DFT results

Calculations on Ca1 Sb2 Zr1 (R3m, rhombohedral) with r²SCAN yield a ρ of 5.416 g/cc, an avg. NN distance r_NN of 2.999 Å, a lattice parameter along the a axis of 4.215 Å, a c of 22.41 Å and a ⟨d⟩ from the Zr site to its 6 NNs of 2.950 Å. When CdSe (P63mc) is measured, the volume is 28.05 Å³/atom (diffraction). With AM05, we obtain for CdSe (P42/mnm) a cell volume per atom of 30 A^3/atom. With LDA, we obtain for Au1 Pd2 (Immm, orthorhombic) a D(E) averaged from about 0.2 eV below to about 0.2 eV above E_F of 1.504 states/eV per atom and an average Fermi velocity of 2.687 10⁵ m/s. With HSE, we obtain for Al1 Cu1 Ni1 Zn1 (F-43m, cubic) a softest optical mode frequency at q = 0 (negative if unstable) of 148.7 cm-1. Calculations on Pt1 Rh1 W1 (Imm2, orthorhombic) with HSE yield a softest optical mode frequency at q = 0 (negative if unstable) of 118.3 cm-1. Calculations on MgMn3SeSTe2 (Pm) with r²SCAN (remark: not the ground state) yield an E_f of -0.9 eV/atom. Calculations on Al3 Ga1 Mo4 Zr4 (Amm2, orthorhombic) (+2.4% biaxial strain in the (001) plane, other dimensions held) with GGA-PBEsol yield a D(E) averaged from about 0.4 eV below to about 0.4 eV above E_F of 0.560 states/eV per atom and an average of the two in-plane principal stresses (tension taken as positive) of 7.755 GPa. Calculations on Mg2Li (C2/c) with r²SCAN yield an E_f of 0.0 eV/atom. Calculations on Cu2 Pt1 Zn3 (P4/mmm, tetragonal) (on the lattice of PtAu2Zn3) with r²SCAN yield a softest optical mode frequency at q = 0 (negative if unstable) of 46.95 cm-1. Calculations on F6 In1 Na1 Zr1 (P312, trigonal) with GGA-PBEsol yield a reciprocal of the direction-averaged inverse hole effective mass of 1.705 m_0, a G_H of 7.61 GPa, a Young's modulus (Voigt–Reuss–Hill average) of 20.46 GPa, a stiffness matrix element C11 of 41.63 GPa and a stiffness matrix element C12 of 25.83 GPa. With GGA-PBEsol, we obtain for Ag1 In1 Mn1 Zn1 (P4mm, tetragonal) (remark: doubtful: it relaxed to a cell whose proportions differ from the given one's by over 8%) a net magnetization of 0.7 Bohr magnetons per atom. Calculations on Mn2 Ni1 Pt9 (P-3m1, trigonal) with MGGAC yield a D(E) averaged from about 0.4 eV below to about 0.4 eV above E_F of 0.733 states/eV per atom, a spin polarization near the Fermi level of -8.34 % and a highest spin magnetic moment among all atomic sites of 4.058 μ_B. With GGA-PBEsol, we obtain for Hf2VIrO8 (Cmm2) (remark: doubtful: the gap is so narrow that the bands may be crossed or inverted) a calculated energy gap of 0.1 eV. Calculations on As2 Ba2 Ca2 O1 (I4/mmm, tetragonal) with HSE (remark: without LO-TO splitting) yield a highest Γ-point phonon frequency of 320 cm-1. With PBEsol+DMFT, we obtain for L12 TiCo3 (Pm-3m) (-2.4% biaxial strain in the (110) plane) a maximum dynamically screened moment of a d shell in the paramagnetic state of 0.360 μ_B, a max. instantaneous d moment of 1.616 μ_B and a quasiparticle mass enhancement of 1.628. With r²SCAN, we obtain for ordered Hf0.5Ti0.5Ge (R-3m, rhombohedral) an E_f of -0.6 eV/atom. Calculations on Ge1 Li2 Pb1 S2 Se2 (Fmm2, orthorhombic) with HSE yield an E_f of -0.9 eV/atom. With GGA-PBEsol, we obtain for Lu2 Ni1 Si2 Zn1 (Pmm2, orthorhombic) (remark: doubtful: it relaxed to a cell whose proportions differ from the given one's by over 8%) a speed of sound (longitudinal, polycrystalline) of 4.599 km/s, a speed of sound (shear waves, polycrystal) of 2.680 km/s and a θ_D from the mean sound velocity of 345.1 K. Calculations on PbMn2I6 (C2/m) with optB88-vdW yield a net magnetization of 1.1 Bohr magnetons per atom. Calculations on Ba3Zn3SbAs2H3 (R3) with PET-OMAD-S (machine-learned potential) yield a stiffness matrix element C44 of 35.42 GPa, a polycrystalline Poisson's ratio ν (Hill average) of 0.231, a speed of sound (longitudinal, polycrystalline) of 3.871 km/s, a speed of sound (shear waves, polycrystal) of 2.289 km/s and a θ_D from the mean sound velocity of 274.2 K. With PET-OMAD-S+D3(BJ) (machine-learned potential), we obtain for Bi1 Ge1 In1 S1 (P3m1, trigonal) a cell volume per atom of 27 A^3/atom. Calculations on Au3 Si1 Sr2 (R-3m, rhombohedral) with HISS (remark: without LO-TO splitting) yield a highest Γ-point phonon frequency of 200 cm-1. Calculations on ordered ZnS0.25Se0.75 (Cm, monoclinic) (-1% biaxial strain in the (001) plane) with r²SCAN yield a lattice parameter along the a axis of 12.99 Å, a b of 3.918 Å, a c of 6.908 Å, a ρ of 5.079 g/cc, an avg. NN distance r_NN of 2.385 Å and a shortest S–neighbor distance in the first coordination shell of 2.328 Å. With HSE, we obtain for Ca1 Si2 Zn1 (R-3m, rhombohedral) an E_f of 0.0 eV/atom. With HSE, we obtain for Al1 As1 B2 P2 (Imm2, orthorhombic) a distance from phosphorus to the furthest atom in its first coordination sphere of 2.038 Å. Calculations on ZrTa3Ge2 (I4mm) with MVS yield a D(E) averaged from about 0.2 eV below to about 0.2 eV above E_F of 0.300 states/eV per atom. With r²SCAN, we obtain for Al1 Nb4 (I4/m, tetragonal) a D(E) averaged from about 0.2 eV below to about 0.2 eV above E_F of 1.112 states/eV per atom. With r²SCAN, we obtain for O2 Pb1 V1 (R-3m, rhombohedral) (+1% uniaxial strain along [11-20]) a highest spin magnetic moment among all atomic sites of 1.579 μ_B. With r²SCAN, we obtain for Ge1 Li1 P2 (I-42d, tetragonal) a cell volume per atom of 21 A^3/atom. Calculations on H2 La2 Se1 Te1 (P-6m2, hexagonal) with r²SCAN yield a cell volume per atom of 22 A^3/atom. Calculations on Nb2 Pd1 Ti3 (P4/mmm, tetragonal) with vdW-DF3-opt2 yield a D(E) averaged from about 0.4 eV below to about 0.4 eV above E_F of 1.260 states/eV per atom. With LDA, we obtain for C1 Si3 (P-6m2, hexagonal) (+0.75% biaxial strain in the (0001) plane) a D(E) averaged from about 0.2 eV below to about 0.2 eV above E_F of 0.149 states/eV per atom.